Calculated properties

| formula | space group | theory | average volume per atom [Å^3/atom] | observed |
|---|---|---|---|---|
| Zn(BF4)F | C2/c | r2SCAN meta-GGA | 12 | - |
| orthorhombic Sr3Rh8B6 | Fmmm, No. 69 | r2SCAN meta-GGA | 14 | volume 13.92 Å³/atom (diffraction) |